PbTe3 (space group Im-3m); r²SCAN+rVV10; absorption of a small sphere in water (400 to 700 nm): 9.1 μm²/μm³; absorption of a small sphere in water (700 to 1350 nm): 6.8 μm²/μm³
K3Y2NpTe6 (space group C2/m); r²SCAN+rVV10 shifted to the HSE06 gap; refractive index at 589 nm (perpendicular to the ab plane): 2.46; refractive index at 589 nm (along b): 2.72; refractive index at 589 nm (along a): 2.88
BaSr2O3 (space group Immm); r²SCAN shifted to the HSE06 gap; refractive index at long wavelengths: 1.86; electronic permittivity: 3.47; refractive index at 589 nm: 1.90; birefringence at long wavelengths: 0.005; birefringence at 589 nm: 0.006; Abbe number: 33
Mg5Rh4Ga2 (space group P-1); r2SCAN meta-GGA; resistivity times mean free path along worst axis: 25.7 ×10⁻¹⁶ Ω m²
LaYC3 (space group I213); r2SCAN meta-GGA; nearest neighbours (C–C): 1.32 Å; nearest neighbours (Y–C): 2.60 Å; nearest neighbours (La–C): 2.64 Å
Sn5Po6 (space group C2/m); r²SCAN+rVV10; electrons per atom (filled shells, Sn 5s): 1.8; band centre from the Fermi level (filled shells, Sn 5s): -6.56 eV; electrons per atom (filled shells, Sn 5p): 2.1; band centre from the Fermi level (filled shells, Sn 5p): -3.30 eV; electrons per atom (filled shells, Po 6p): 4.1; band centre from the Fermi level (filled shells, Po 6p): -2.54 eV
MgGeF6·6H2O (space group P21/c); r²SCAN+rVV10; energy above hull: 6 meV/atom; cohesive energy: 3.89 eV/atom; density: 2.11 g/cm³
CeMgSn (space group Pnma); r2SCAN meta-GGA; site moments (Ce): 1.35 μB; site moments (Mg): 0.04 μB; site moments (Sn): -0.06 μB; vs experiment: ordered moment 1.45 μB (for Ce, 2 K, neutron powder diffraction)
CuPtO2 (space group Pmna); r²SCAN+U; sizes of spin moments (with spin-orbit coupling, Cu): 0.63 μB
CsTlGeBr4 (space group I4mm); r²SCAN+rVV10; hole mass (in the ab plane): 0.10 m_e
NbSiTe (space group P4/nmm); r²SCAN+rVV10; bulk modulus: 60 GPa
Sn3PSe2 (space group I4/mmm), 119Sn Mössbauer spectrum; r²SCAN+rVV10; mean isomer shift against CaSnO3 or SnO2: 3.22 mm/s
Zr3C (space group Immm); r2SCAN meta-GGA; mean interband ε2 from 800 to 2500 nm: 26
Y3CuAg (space group Cmcm); r2SCAN meta-GGA; plasma frequency: 2.99 eV; rms Fermi velocity: 3.72 ×10⁵ m/s; resistivity times mean free path: 22.5 ×10⁻¹⁶ Ω m²; lowest plasma frequency: 1.14 eV; highest plasma frequency: 3.58 eV; resistivity times mean free path along best axis: 16.0 ×10⁻¹⁶ Ω m²
Hf2Cu (space group C2/m); r2SCAN meta-GGA; states at Fermi level with spin-orbit coupling: 0.78 per eV per atom; cohesive energy with spin-orbit coupling: 5.40 eV/atom
NbCuSi (space group Pnma); r2SCAN meta-GGA; interband ε2 (3 eV): 15; interband ε2 (5 eV): 12